DFT results

SbTaSe4 in Cm; PBE+D3(BJ); V/N 24.2 A^3/atom
MgVF5 in C2/c; r2SCAN; V/N 12.2 A^3/atom
NaLiS in F-43m; LAK; V/N 19.4 A^3/atom
AuCu3Sn4 in P-3m1; r2SCAN; V/N 19.6 A^3/atom
CoNiSi4 in Pmmn; GFN1-xTB (tight binding) (remark: doubtful: it relaxed to a cell whose proportions differ from the given one's by over 8%); V/N 14.5 A^3/atom
ZrSe2 in Pca21; SevenNet-l3i5 (machine-learned potential); V/N 23.6 A^3/atom
HfGeO4 (hafnium germanate) in I-4m2; PET-MAD-S 1.6+D3(BJ) (machine-learned potential); V/N 12.2 A^3/atom; vs observed: HfGeO4 (I41/a): volume 10.34 Å³/atom (diffraction)
AlNbN2Br2 in Pm; PBE+D3(BJ); V/N 17.3 A^3/atom